First-principles data

Q: What does DFT (PBEsol) give for intermetallic Pb₃CdBi (P2₁/m)?
A: The mean density of states in a window of roughly ±0.2 eV centred on EF is 0.467 states/eV per atom.

Q: What does DFT (PBEsol) give for the potassium samarium oxide KSmO₂ (R-3m) (+0.75% uniaxial deformation along [11-20])?
A: The mean density of states in a window of roughly ±0.2 eV centred on EF is 1.587 states/eV per atom, the mean Fermi speed is 0.525 10⁵ m/s, the spin polarization ratio near the Fermi energy is 100 %, the largest single-site spin moment (m_max) is 5.033 Bohr magnetons, the elastic strain energy is 0.375 meV atom⁻¹ and the uniaxial normal stress (compression negative) is 1.027 GPa.

Task: estimate the BEEF-vdW result for intermetallic RuAgCo₂Al₄ (I4/mmm).
Answer: calculated band gap 0.00 eV

Q: What does r2SCAN+D3(BJ) give for CIN (Pmmn) (remark: doubtful)?
A: The hole effective mass mh* harmonically averaged over directions is 1.182 m0.

Task: estimate the DFT (PBEsol) result for the scandium iridium cobalt boride ScIrCoB₂ (I-4m2).
Answer: bulk elastic modulus 220 GPa

Q: What does LAK give for intermetallic FeAlSn (I4mm) (+0.75% (001) biaxial strain)?
A: The mean density of states in a window of roughly ±0.2 eV centred on EF is 0.517 states/eV per atom, the mean Fermi speed is 6.090 10⁵ m/s, the spin polarization ratio near the Fermi energy is -23.87 % and the largest single-site spin moment (m_max) is 2.661 Bohr magnetons.

Task: estimate the MACE-MPA-0 (machine-learned potential) result for Zn₂GeAs₃ (Cm) (remark: without LO-TO splitting).
Answer: highest optical phonon frequency at Γ 257 cm-1

Q: What does hybrid DFT (HSE06) give for intermetallic TaZnGa₂ (P4/mmm) (remark: doubtful)?
A: The mean Fermi speed is 6.495 10⁵ m/s.

Q: What does DFT (PBEsol) give for La₄Ni₈CuAgSb₆ (I-42m)?
A: The mean atomic volume is 18.9 Å^3/atom.

Task: estimate the AM05 result for Cu3Au-type MnPt₃ (parallel spins).
Answer: mean atomic volume 14.4 Å^3/atom
In experiments on MnPt3 (Pm-3m), the volume is 14.80 Å³/atom (diffraction).

Task: estimate the DFT (PBEsol) result for cubic barium disilicide (-0.75% (001) biaxial strain).
Answer: elastic strain energy 0.850 meV atom⁻¹ and average of the two in-plane principal stresses (tension taken as positive) -0.694 GPa

Task: estimate the DFT (PBEsol) result for HgCd₅S₂Te₄ (P3m1).
Answer: G_VRH 13.77 GPa, isotropic Young's modulus in the Voigt–Reuss–Hill (VRH) scheme 37.53 GPa, second-order elastic constant C11 64.24 GPa, second-order elastic constant C12 37.89 GPa, second-order elastic constant C13 32.29 GPa and second-order elastic constant C33 76.20 GPa

Q: What does LDA+U give for the sodium chromium oxide Na₃CrO₄ (I-42m)?
A: The magnetic moment per atom is 0.12 μB/atom.

Task: estimate the hybrid DFT (HSE06) result for Pb4S3Te (C2/m) (+0.75% uniaxial strain along [100]).
Answer: mean atomic volume 28.5 Å^3/atom

Task: estimate the DFT (PBEsol) result for ordered Sc₂AgIn₀.₅Al₀.₅ (R-3m).
Answer: mean atomic volume 20.1 Å^3/atom

Q: What does DFT (LDA) give for the chromium cobalt telluride CrCo₃Te₄ (P-43m)?
A: The mean density of states in a window of roughly ±0.2 eV centred on EF is 0.989 states/eV per atom, the spin polarization ratio near the Fermi energy is 29.06 % and the largest single-site spin moment (m_max) is 0.871 Bohr magnetons.

Task: estimate the DFT (PBEsol) result for intermetallic Fe₃Co₃PdNi₅ (Pmm2).
Answer: mean atomic volume 11.1 Å^3/atom

Task: estimate the PET-OMAD-S (machine-learned potential) result for Nb₂WSi₃C₆ (P3m1).
Answer: G_VRH 58.22 GPa, isotropic Young's modulus in the Voigt–Reuss–Hill (VRH) scheme 159.8 GPa, second-order elastic constant C11 325.7 GPa, second-order elastic constant C12 121.8 GPa, second-order elastic constant C13 145.0 GPa and second-order elastic constant C33 418.2 GPa

Q: What does DFT (LDA) give for Rb4PtAs2 (R-3m) (remark: doubtful: it includes the strain energy of another functional's geometry)?
A: The formation energy is -0.35 eV/atom.

Task: estimate the DFT (r2SCAN) result for β-WB (Cmcm) (-1.2% biaxial strain in the (001) plane).
Answer: mean atomic volume 10.2 Å^3/atom
Measurements on unstrained WB (I41/amd) find a volume of 10.27 Å³/atom (diffraction).

Task: estimate the PET-OMat-S (machine-learned potential) result for the mercury zinc telluride Hg₃Zn₄Te₇ (R3m) (ordered, space group R3m, 43% unlike pairs).
Answer: mean atomic volume 32.6 Å^3/atom

Task: estimate the MACE-MPA-0 (machine-learned potential) result for MnAu2In (Pmmm).
Answer: G_VRH 18.26 GPa, isotropic Young's modulus in the Voigt–Reuss–Hill (VRH) scheme 51.42 GPa, highest Gamma-point phonon wavenumber of the calculated cell 149.2 cm-1, Poisson's ratio (Hill) 0.408, polycrystalline longitudinal elastic wave velocity vl 3.052 km/s and polycrystalline shear wave velocity 1.201 km/s

Q: What does SCAN give for CrFCl2 (Immm) (+1% biaxial strain in the (001) plane)?
A: The hole effective mass mh* harmonically averaged over directions is 1.923 m0 and the largest single-site spin moment (m_max) is 2.880 Bohr magnetons.

Task: estimate the MACE-MPA-0+D3(BJ) (machine-learned potential) result for mercurous iodide (HgI) (I4/mmm).
Answer: mean atomic volume 36.2 Å^3/atom
In the lab, HgI (I4/mmm) shows a volume of 34.92 Å³/atom (150 K, diffraction).

Q: What does SOGGA give for NbCuNi (Pma2)?
A: The formation energy is -0.05 eV/atom.

Task: estimate the SevenNet-0 (machine-learned potential) result for Ru3Ag2Ni7 (P3m1).
Answer: G_VRH 53.47 GPa, isotropic Young's modulus in the Voigt–Reuss–Hill (VRH) scheme 147.1 GPa, second-order elastic constant C11 296.7 GPa, second-order elastic constant C12 197.6 GPa, second-order elastic constant C13 122.7 GPa and second-order elastic constant C33 298.6 GPa

Q: What does PBEsol+DMFT give for intermetallic Fe₁₀CoPt (P-1)?
A: The largest lasting magnetic moment of any d shell in the paramagnetic regime is 2.181 Bohr magnetons and the maximum instantaneous local moment of a d shell is 2.564 Bohr magnetons.

Task: estimate the GW (G₀W₀@HSE06) result for ordered LaTa₀.₅Nb₀.₅O₄ (C2) (+1.6% biaxial strain in (100), no Poisson relaxation).
Answer: calculated minimum direct energy gap 6.147 eV

Task: estimate the DFT (r2SCAN) result for the magnesium platinum phosphide Mg₂Pt₅P₂ (P4/mmm).
Answer: calculated density 13.01 g/cc, average nearest-neighbour interatomic distance 2.471 angstrom, cell length a 4.062 angstrom, unit-cell parameter c 8.402 angstrom and average distance from the Pt site to the atoms in its nearest-neighbour shell 2.693 angstrom

Q: What does DFT (r2SCAN) give for the tin zinc sulfide Sn₂Zn₅S₇ (R3m)?
A: The calculated density is 4.166 g/cc, the average nearest-neighbour interatomic distance is 2.400 angstrom, the cell length a is 3.824 angstrom, the unit-cell parameter c is 74.47 angstrom and the average nearest-neighbor distance at the 4-coordinate Sn site is 2.788 angstrom.

Task: estimate the r2SCAN+D3(BJ) result for ordered SnZrSe₃.₅Te₀.₅ (Pm).
Answer: mean density of states in a window of roughly ±0.4 eV centred on EF 0.212 states/eV per atom

Q: What does DFT (r2SCAN) give for IrTl₂SbO₈ (Cmmm)?
A: The magnetic moment per atom is 0.16 μB/atom.